{"formula": "GaNi5P", "sg": "P4/mmm", "case": "(100)-plane biaxial strain: -2%", "xc": "PBEsol+DMFT", "largest long-lived d-shell local moment in the paramagnetic state [Bohr magnetons]": 0.035, "maximum short-time (τ = 0) d-shell moment [Bohr magnetons]": 0.990, "quasiparticle mass enhancement factor m*/m_b": 1.314}
{"formula": "ZnCdS2", "sg": "P-4m2", "case": "(110)-plane biaxial strain: -0.8%", "xc": "HSE06@PBE", "calculated E_gap [eV]": 2.49}
{"formula": "Ni2Se3S", "sg": "C2/m", "case": "C2/m site ordering, fraction of unlike pairs = 29%", "xc": "rev-vdW-DF2", "formation energy [eV per atom]": -0.33}
{"formula": "NiSrSb2O6", "sg": "R3", "xc": "DFT-HSE06", "highest spin moment of any atom [Bohr magnetons]": 1.712}
{"formula": "AlCsS2", "sg": "C2/c", "case": "-2.25% [010] uniaxial strain, lateral dimensions fixed", "xc": "GW (G₀W₀@HSE06)", "calculated smallest valence-to-conduction band gap at the same k-point [eV]": 5.743}
{"formula": "RuCo2NiSi2", "sg": "P3m1", "xc": "PET-OMat-S (machine-learned potential)", "G_H [GPa]": 50.21, "E_Hill [GPa]": 140.2, "elastic tensor component C11 [GPa]": 331.2, "elastic tensor component C12 [GPa]": 217.0, "elastic tensor component C13 [GPa]": 134.5, "elastic tensor component C33 [GPa]": 390.6}
{"formula": "GaSrSiH", "sg": "P3m1", "case": "(10-10)-plane biaxial strain: -1.2%", "xc": "MS2", "elastic strain energy [meV atom⁻¹]": 2.262, "half-trace of the in-plane stress tensor (compression negative) [GPa]": -1.456}
{"formula": "ZnFe4Ta", "sg": "F-43m", "xc": "PBEsol+SOC", "net spin moment [μB per atom]": 0.99}
{"formula": "SnY3Mg2", "sg": "P-3m1", "xc": "DFT-PBEsol", "electronic density of states near the Fermi level (within about 0.2 eV) [states/eV per atom]": 0.741, "G_H [GPa]": 28.42, "E_Hill [GPa]": 72.54, "elastic tensor component C11 [GPa]": 111.1, "elastic tensor component C12 [GPa]": 34.11, "elastic tensor component C13 [GPa]": 18.40}
{"formula": "Pb4Ti7", "sg": "R-3m", "case": "at the lattice parameters of Ti7Sn4", "xc": "DFT-PBEsol", "mean nearest-neighbor separation [angstrom]": 2.743, "d_avg (Pb site to first-shell neighbours) [angstrom]": 2.845}
{"formula": "CdU", "sg": "P4/mmm", "xc": "PET-OMat-S (machine-learned potential)", "elastic tensor component C44 [GPa]": 71.63, "Poisson's ratio ν_H in the Hill approximation": 0.212, "longitudinal sound velocity v_l (polycrystalline) [km/s]": 3.191, "polycrystalline shear wave velocity [km/s]": 1.930, "θ_D from the mean sound velocity [K]": 226.3}
{"formula": "Hf2V2C3", "sg": "R3m", "xc": "MACE-MPA-0 (machine-learned potential)", "formation energy [eV per atom]": -0.60}
{"formula": "bcc SF6", "sg": "Im-3m", "case": "at 2 GPa", "xc": "HSE06+D3", "calculated smallest valence-to-conduction band gap at the same k-point [eV]": 9.375}
{"formula": "GeS2", "sg": "P42/nmc", "case": "+3% uniaxial strain along [001], other dimensions held", "xc": "r2SCAN0", "calculated smallest valence-to-conduction band gap at the same k-point [eV]": 3.613}
{"formula": "ZnNi2Co", "sg": "P4/mmm", "xc": "WC", "volume [Å³/atom]": 11.0}
{"formula": "CuKH3", "sg": "I4/mmm", "xc": "vdW-DF2", "formation energy [eV per atom]": -0.20}
{"formula": "cubic Mn3Ga", "sg": "Fm-3m", "case": "at 6 GPa", "xc": "DFT (LDA)", "net spin moment [μB per atom]": 0.03, "measured": "Mn3Ga (cubic D0_3, Fm-3m): saturation moment per atom 0.133 μB (film, 300 K, on V-buffered MgO, possible atomic disorder)"}
{"formula": "BiInAgCo", "sg": "Pmn21", "case": "-2.25% [100] uniaxial strain, lateral dimensions fixed", "xc": "DFT (LDA)", "electronic density of states near the Fermi level (within about 0.2 eV) [states/eV per atom]": 0.550, "elastic strain energy [meV atom⁻¹]": 4.241, "stress along the uniaxial loading direction (positive for tension) [GPa]": -3.170}
{"formula": "AlZn2", "sg": "Immm", "xc": "OFR2", "electronic density of states near the Fermi level (within about 0.4 eV) [states/eV per atom]": 0.322}
{"formula": "Sb2AsTe", "sg": "R-3m", "xc": "PET-OMat-S (machine-learned potential)", "elastic tensor component C44 [GPa]": 38.47, "Poisson's ratio ν_H in the Hill approximation": 0.386, "longitudinal sound velocity v_l (polycrystalline) [km/s]": 3.626, "polycrystalline shear wave velocity [km/s]": 1.563, "θ_D from the mean sound velocity [K]": 172.7}
{"formula": "inverse Heusler CoMn2Ge", "case": "+3.6% uniaxial strain parallel to [110]", "xc": "DFT (LDA)", "net spin moment [μB per atom]": 0.75, "measured": "unstrained CoMn2Ge (F-43m): saturation moment per atom 0.7475 μB (polycrystal, 5 K, SQUID)"}
{"formula": "TiAlTa2O8", "sg": "I-4", "xc": "SevenNet-l3i5 (machine-learned potential)", "volume [Å³/atom]": 10.2}
{"formula": "MnFePtNi", "sg": "P4mm", "case": "at 12 GPa", "xc": "DFT-PBEsol", "remark": "not the ground state; doubtful: the cell's symmetry or starting geometry may have kept it from a lower structure", "volume change [%]": -8.882}
{"formula": "Ge3Si3C4", "sg": "Imm2", "case": "applied [010]–[100] shear of +2.25%", "xc": "DFT-r2SCAN", "calculated E_gap [eV]": 0.00}